Simulation summary

Crystal  Symmetry  System  Theory  Calculated smallest direct gap [eV]  lab value
CuAu-ordered GaP0.5As0.5  -  -  GW (G₀W₀@PBE)  1.667  GaP0.5As0.5 (alloy, F-43m): smallest direct gap 2.04 eV (polycrystal, 1e+17 carriers per cm³, 300 K, electroreflectance)
YScAl2N4  Pmm2  -2% biaxial strain in the (001) plane  PBE  0.741  -
rock-salt MgSe  Fm-3m  -  HSE06@PBE  3.512  MgSe (zincblende, F-43m): band gap 4.0 eV
ordered In0.2Al0.8N  R-3m  -  PBE  3.246  In0.2Al0.8N (alloy, P63mc): band gap 4.24 eV (film, along c, 300 K, spectroscopic ellipsometry)
rock-salt NaBr  Fm-3m  -1.5% biaxial strain in the (111) plane  GW (G₀W₀@PBE)  6.494  unstrained NaBr (NaCl structure, Fm-3m): band gap 7.5 eV
Pb2OF5  C2/m  on the lattice of Sn2OF5  HSE06  2.595  -
Ge2BiSbS5  Cm  -1% uniaxial strain along [001]  r2SCAN  0.551  -
titanium disulfide  -  2D form, on the lattice of HfS2  LDA  0.477  -
zuktamrurite (iron diphosphide)  -  +1.5% biaxial strain in the (001) plane  HSE06  1.830  -
cubic NaO3Cl  -  -  PBE0@PBE  8.287  -
indium disilicate  C2/m  +1.5% biaxial strain in the (100) plane  PBE  3.058  -
Al5GaN6  P31m  -  HSE06@PBE  5.132  -
half-Heusler TiCoAs  -  at 5 GPa  GW (G₀W₀@PBE)  2.255  -
Zn7S6Se  Imm2  -1% biaxial strain in the (001) plane  LDA  2.024  -
PZT 50/50  Amm2  +1.5% biaxial strain in the (001) plane  PBEsol  2.205  -
ordered In0.5Ga0.5Te  P-6m2  -  HSE03  0.787  -
MgSnZn2O4  P3m1  -  GW (G₀W₀@PBE)  1.163  -
sodium lanthanum titanate  Pmm2  at 10 GPa  LDA  2.144  -
α-cristobalite GeO2  P41212  -2.4% biaxial strain in the (001) plane  LDA  3.017  unstrained GeO2 (rutile, P42/mnm): band gap 4.68 eV (10 K, optical absorption)
MgZnO2  Cm  +1% biaxial strain in the (010) plane  HSE06@PBE  3.565  MgZnO2 (alloy, P63mc): band gap 4.5 eV (film)
Mg2CdZn3Se6  P3m1  +1% biaxial strain in the (11-20) plane  PBE0@PBE  2.686  -
Ge5Si7  Cm  -  RPBE  1.004  -
α-Ga2O3  R-3c  -  HSE03  4.921  smallest direct gap 5.3 eV (α (corundum))
ordered W0.5Mo0.5S2  C2/m  at 1.5 GPa  GFN1-xTB (tight binding)  1.785  W0.5Mo0.5S2 (alloy, P63/mmc) at ambient pressure: smallest direct gap 1.86 eV (300 K, A exciton transition energy, exciton binding not added)
HfO2  P42/nmc  -  r2SCANh  6.211  HfO2 (phase not stated): smallest direct gap 5.9 eV
Ge2SiN4  P2_1/m  -0.8% biaxial strain in the (010) plane  PBE0@PBE  4.984  -
potassium lutetium sulfide  R-3m  at 1 GPa  LDA  2.729  -
ordered Sn0.5Si0.5C  P6_3mc  +3% shear strain between [1-100] and [0001]  HSE06  3.075  -
KNa4AuSb2  R-3m  -  r2SCAN  1.217  -
BeCd4Se2Te3  Cm  +2% uniaxial strain along [001]  HSE06@PBE  1.258  -
germanium tetrafluoride  I4/mmm  at 2 GPa  RPBE+D3  4.259  -
NaBiO2  P4mm  -  optB88-vdW  1.351  -